DFT results

Br<sub>4</sub>PdTl<sub>2</sub> [P4/mmm], neutral Pd-site vacancy (V<sub>Pd</sub>), 28-atom cell by r2SCAN → mean radial shift ⟨Δr⟩ of the defect's first neighbours (negative if inward) 0.382 Å, max. displacement of host atoms 0.382 Å
AgCu<sub>3</sub>Ga<sub>4</sub>O<sub>8</sub> [R-3m] by PBEsol → volume 11.2 Å^3/atom
Hg<sub>3</sub>SSe<sub>2</sub> [Cc] by Stillinger-Weber (force field) (remark: without LO-TO splitting) → highest Γ-point phonon frequency 337 cm-1
NbRu3Co2Al4 [P4mm] by PBEsol → D(E) averaged from about 0.2 eV below to about 0.2 eV above E<sub>F</sub> 0.594 states/eV per atom, G<sub>Hill</sub> 103.5 GPa, VRH-averaged elastic modulus E 266.2 GPa, single-crystal elastic constant C11 321.9 GPa, single-crystal elastic constant C12 138.5 GPa, single-crystal elastic constant C13 149.6 GPa
Al<sub>2</sub>CLaMn<sub>2</sub> [P4/mmm], neutral antisite C on the Al sublattice (C<sub>Al</sub>), 24-atom cell by HSE06 → D(E) averaged from about 0.4 eV below to about 0.4 eV above E<sub>F</sub> 0.269 states/eV per atom, degree of spin polarisation around E<sub>F</sub> 14.10 %, net spin magnetization integrated over the cell 21.12 μ_B, max. atomic spin moment m<sub>s</sub> 2.977 μ_B
Cd<sub>3</sub>O<sub>7</sub>Zn<sub>4</sub> [Cm], Cu atom occupying a Zn lattice site (Cu<sub>Zn</sub>) (site 3 of 4), 1 in 12 by LDA (remark: doubtful) → net spin magnetization integrated over the cell 0.000 μ_B, max. atomic spin moment m<sub>s</sub> 0.000 μ_B
Rh<sub>3</sub>Ta [P6<sub>3</sub>/mmc], (0001) surface plane, 8.8 Å film by r2SCAN → work function 4.93 eV
Cd<sub>7</sub>Se<sub>3</sub>Te<sub>4</sub> [R3m] by HSE06 → calculated maximum gap around the Fermi energy 1.039 eV, calculated ε(lowest unoccupied) − ε(highest occupied) 1.039 eV
Pt<sub>2</sub>S<sub>3</sub>Se [P2/m], atomically thin sheet, 2 layers by HSE06+D3 → VBM depth below vacuum 6.00 eV
GeSY [P4/nmm], (101) surface plane, 17.2 Å film by PBEsol (remark: doubtful) → D(E) averaged from about 0.2 eV below to about 0.2 eV above E<sub>F</sub> 0.256 states/eV per atom
Ba5Ga5Si [P-6m2], Ge substituting for Si, 1 in 4 by HSE06 → energy of substitution -0.59 eV
AgErTe<sub>2</sub> [P-42<sub>1</sub>m] by PBEsol → formation energy -0.86 eV atom⁻¹
As<sub>4</sub>AuLa<sub>2</sub>Ni<sub>3</sub> [P-4m2], neutral interstitial H atom (H<sub>i</sub>), 30-atom cell, from the pure elements by PBEsol → E<sub>f</sub> 0.21 eV
AuLa<sub>2</sub>PtZn<sub>4</sub> [Amm2], neutral Au-site vacancy (V<sub>Au</sub>), 32-atom cell by PBEsol → D(E) averaged from about 0.4 eV below to about 0.4 eV above E<sub>F</sub> 0.584 states/eV per atom
Ag<sub>2</sub>GeHgSTe<sub>3</sub> [Cm], Cl atom occupying a S lattice site (Cl<sub>S</sub>), 1 in 4 by r2SCAN → a 9.041 Å, b 9.010 Å, lattice constant c 7.469 Å, mean distance between the dopant and its 3 nearest neighbours 2.717 Å, relative change in volume per atom 2.790 %
Y2Zn2In [P4/mbm] by r2SCAN → a 7.212 Å, lattice constant c 4.360 Å
AsSc, (001)-oriented film, about 14 Å thick, with Y for the outermost Sc by HSE06 (remark: doubtful) → work function 3.92 eV
Cu<sub>2</sub>InMg [Fm-3m] by PBEsol → single-crystal elastic constant C44 74.14 GPa, Hill-averaged Poisson ratio 0.321
CaO<sub>3</sub>Sn [Cmcm], (110) surface plane, 6.0 Å film by LDA → VBM depth below vacuum 5.27 eV; vs observed: CaO3Sn (Pnma): ionisation energy = 8.305 eV (film, 12 nm, in situ UPS)
InMg<sub>2</sub>PtSr [I4mm], (100) surface plane, 10.9 Å film by LDA → D(E) averaged from about 0.2 eV below to about 0.2 eV above E<sub>F</sub> 0.552 states/eV per atom
MgNbPt<sub>2</sub> [P4/mmm], neutral antisite Nb on the Mg sublattice (Nb<sub>Mg</sub>), 32-atom cell, from the pure elements by r2SCAN → E<sub>f</sub> 1.62 eV
Br<sub>4</sub>CaLi<sub>2</sub> [C2/m] by PBEsol → transverse acoustic velocity v<sub>T</sub> in polycrystalline form 1.387 km/s, Debye characteristic temperature from elastic data 152.1 K
As<sub>2</sub>Cl<sub>2</sub>Hg<sub>3</sub> [P-1], S atom occupying a Cl lattice site (S<sub>Cl</sub>), 1 in 10 by r2SCAN+D3(BJ) (remark: doubtful) → energy of substitution 1.32 eV
YIn2GaAl3N7 [Cm] by optPBE-vdW → electron effective mass m* 0.23 m₀